DFT results

Co2NiSi6 (I4/mmm), +0.8% biaxial strain in the (110) plane by vdW-DF2 => volume 14.2 Å3/atom
gamma-TiCu (P4/nmm) by PET-MAD-S 1.6 (machine-learned potential) => volume 14.1 Å3/atom [measured: volume = 14.22 Å³/atom (diffraction)]
Rb2PdC2 (P-3m1) by MACE-MPA-0 (machine-learned potential) => volume 25.7 Å3/atom [measured: volume = 26.30 Å³/atom (diffraction)]
Hf3ZrN4 (Cmmm), -1.5% biaxial strain in the (001) plane by MACE-MPA-0 (machine-learned potential) => strain energy per atom 7.952 meV atom⁻¹, mean in-plane stress σ∥ (positive = tensile) -7.420 GPa